First-principles data

According to PET-OMAD-S (machine-learned potential), orthorhombic ordered ZnSe0.5Te0.5 (space group #59) has a min. optical phonon freq. at Γ (imag. as negative) of -47.07 cm^-1.
At the PBEsol+D3 level, rocksalt MgSe (uniaxially strained by -3% along [111]) shows a calculated energy band gap of 1.6 eV. In experiments on unstrained MgSe (zinc blende, F-43m), the band gap is 4.05 eV (300 K).
At the DFT-PBEsol level, orthorhombic Li2CdCl2Br2 (space group #65) shows an isotropic shear modulus μ (Hill approximation) of 11.29 GPa, an isotropic Young's modulus in the Voigt–Reuss–Hill (VRH) scheme of 29.42 GPa, a Hill-averaged Poisson ratio of 0.303, a polycrystalline longitudinal elastic wave velocity vl of 3.217 km s⁻¹ and a speed of sound (shear waves, polycrystal) of 1.712 km s⁻¹.
According to PET-MAD-S 1.6 (machine-learned potential), CaBr4 (space group P-1) has a formation energy from the elements of -1.5 eV per atom.
At the PET-OMat-S (machine-learned potential) level, tetragonal BaAuZn2Si (space group #107) shows a formation energy from the elements of -0.4 eV per atom.
According to MGGAC, orthorhombic Rb2PtSe2 (space group #71) has a calculated energy band gap of 1.8 eV.
According to DFT (r2SCAN), Rb4ClBr3 (space group Pm-3m) has a formation energy from the elements of -2.1 eV per atom.
According to hybrid DFT (HSE06), rhombohedral BaPdZn2 (space group #160) has a formation energy from the elements of -0.5 eV per atom.
According to DFT (r2SCAN), orthorhombic Fr4AuBr3 (space group #65) has an electron band mass of 0.56 m0.
At the hybrid DFT (HSE06) level, monoclinic Cu2Ga2GeO6 (space group #12) (under 9 GPa) shows a calculated energy band gap of 2.6 eV.
At the PET-OMat-S (machine-learned potential) level, tetragonal HfPt2Ag (space group #139) shows an atomic volume of 17 Å³ per atom.
At the DFT (r2SCAN) level, tetragonal Ge2HfO4 (space group #135) (remark: without LO-TO splitting) shows a highest phonon wavenumber at q = 0 (without LO–TO splitting) of 694 cm^-1.
According to DFT-PBEsol, tetragonal Zn3WN4 (space group #121) has an electron band mass of 0.65 m0.
At the DFT (r2SCAN) level, beta-CuAlO2 shows an atomic volume of 11 Å³ per atom. As measured, CuAlO2 (R-3m) has a volume of 10.04 Å³/atom (diffraction).
At the vdW-DF3-opt2 level, monoclinic PtS2Cl2 (space group #12) shows an electron band mass of 1.04 m0.
According to DFT (r2SCAN), rhombohedral ordered Sn2.5Si1.5C (space group #160) has an average DOS within approximately ±0.2 eV of the Fermi level of 0.283 states/eV per atom.